Calculated properties

monoclinic CdMg3O4 in Pm, No. 6 by DFT-PBEsol => mean distance from Mg to its 4 nearest neighbours 1.991 Å
face-centered cubic Pt, neutral O interstitial (O(i)), 27 atoms per supercell, pure elements as reference by DFT-PBE (remark: doubtful: it includes the strain energy of another functional's geometry) => formation energy 3.21 eV
In6P3SbAs2 in P31m, (10-10) surface, 19.2 Å film by DFT-PBEsol => electron affinity 4.29 eV
CdZnCl4 in C2/m, sheet, 1 layer by DFT (LDA) => electron affinity 4.07 eV
hexagonal HfZr3 in P63/mmc, No. 194, (0001) slab, slab thickness = 10.2 Å by DFT-PBEsol => density of states within about 0.2 eV of the Fermi level 1.454 states/eV per atom
Ag3Pt in Pm-3m by DFT-PBE => density of states within about 0.4 eV of the Fermi level 0.297 states/eV per atom, shear modulus (Hill average) 34.24 GPa, Young's modulus (Hill average) 93.44 GPa, Poisson's ratio (Hill average) 0.364, longitudinal speed of sound in a polycrystal 3.588 km/s, transverse speed of sound in a polycrystal 1.657 km/s
orthorhombic Zn3SO2 in Cmc21, No. 36 by DFT-r2SCAN => formation energy -1.39 eV/atom
Si2GeC in Pm by DFT-PBEsol (remark: doubtful: it includes the strain energy of another functional's geometry) => formation energy 0.29 eV/atom
orthorhombic Ti4CN3 in Pmmm, No. 47 by DFT-PBEsol => density of states within about 0.4 eV of the Fermi level 0.367 states/eV per atom
InGa2Al3N6 in P3m1, Si substituting for Al (site 2 of 3), 1 in 9 by DFT (LDA) (remark: doubtful) => net spin moment of the cell 0.086 μB, largest spin moment on one atom 0.015 μB
TiO2-II, (001) slab, slab thickness = 7.4 Å by SCAN => ionization potential 6.98 eV [experiment: TiO2 (P42/mnm): ionisation energy = 7.57 eV (single crystal, (001) face, UPS work function plus XPS valence-band edge)]
hexagonal VSnH in P-6m2, No. 187, (11-20) slab, slab thickness = 6.5 Å by DFT-PBEsol => density of states within about 0.2 eV of the Fermi level 0.764 states/eV per atom
monoclinic CuAlI4 in C2/m, No. 12, isolated sheet, 2-layer slab by DFT-PBE => ionization potential 4.27 eV
LaSO in Cmce, (110) surface, 5.4 Å film by DFT (LDA) => calculated band gap 1.93 eV [experiment: LaSO (Cmce): optical gap = 2.56 eV (the onset of absorption within the sulphur pairs, at an unstated temperature, by diffuse reflectance, on a powder)]
tetragonal Ta2GaAg5 in P-4m2, No. 115 by MACE-MPA-0 (machine-learned potential) => volume 17.2 Å³/atom
Li2MgZrO4 in I-4m2, (100) surface, 6.3 Å film by DFT-HSE06 => calculated smallest direct gap 4.552 eV
triclinic GaAlS3 in P-1, No. 2 by DFT-PBEsol => calculated widest gap near the Fermi level 0.848 eV, calculated gap between filled and empty levels 0.848 eV
In5GaP6 in P31m, (10-10) surface, 6.2 Å film by DFT-PBE => electron affinity 4.19 eV
rhombohedral AlP in R-3m, No. 166, (0001) slab, slab thickness = 13.2 Å by DFT-PBE => work function 4.37 eV
trigonal InGaBP3 in P3m1, No. 156 by PET-OMat-S (machine-learned potential) (remark: without LO-TO splitting) => highest zone-center phonon 710 cm-1
trigonal MnFeTe2 in P-3m1, No. 164, (10-10) slab, slab thickness = 14.4 Å by SevenNet-l3i5 (machine-learned potential) => surface energy 0.24 J/m2
hexagonal TaTiB4 in P6/mmm, No. 191, neutral Ta vacancy defect (VTa), 24-atom supercell by DFT-PBE => density of states within about 0.4 eV of the Fermi level 0.162 states/eV per atom
trigonal MoReS3Te in P3m1, No. 156, Te-site Bi (BiTe), 1 in every 4 substituted by optB88-vdW (remark: doubtful: it includes the strain energy of another functional's geometry) => substitution energy 0.03 eV
Pb2SSe in R-3m, neutral S vacancy, 28-atom cell by HSE06@PBE => calculated widest gap near the Fermi level 0.737 eV, calculated gap between filled and empty levels 0.737 eV [experiment: undoped PbS0.5Se0.5 (alloy, Fm-3m): band gap = 0.33 eV (300 K)]
trigonal MgCdSe2 in P3m1, No. 156, (11-20) slab, slab thickness = 4.3 Å by HSE06@PBE => calculated smallest direct gap 3.381 eV
SnPb2SiO8 in P2 by LAK => calculated band gap 0.60 eV
RuRhAgAl in F-43m, Mn substituting for Ru, 1 in 8 by LAK (remark: doubtful: it includes the strain energy of another functional's geometry) => substitution energy -1.44 eV
tetragonal SrHfSb2Te2 in P4mm, No. 99, neutral Hf-on-Sb antisite (HfSb), 24 atoms per supercell, pure elements as reference by DFT-r2SCAN => formation energy -0.03 eV
monoclinic HfZr2TiO8 in Pm, No. 6, O-site Cl (ClO) (site 6 of 8), 1 in every 16 substituted by DFT-PBEsol (remark: doubtful: the moment doesn't fit the electron count, so bands are partly filled on this k-mesh) => net spin moment of the cell 0.786 μB, largest spin moment on one atom 0.276 μB
S in P3121, Bi substituting for S, 1 in 27 by PET-OMat-S (machine-learned potential) => substitution energy 0.37 eV
hexagonal BaSi2 in P6/mmm, No. 191, (11-20) slab, slab thickness = 6.1 Å by DFT-PBE (remark: doubtful: it includes the strain energy of another functional's geometry) => surface energy 0.44 J/m2
CsCl-type IrAl, (110) slab, slab thickness = 4.2 Å by DFT (LDA) => mean distance to the nearest neighbour 2.573 Å, distance between the film's outermost nuclei 2.212 Å, shortest distance between two atoms 2.573 Å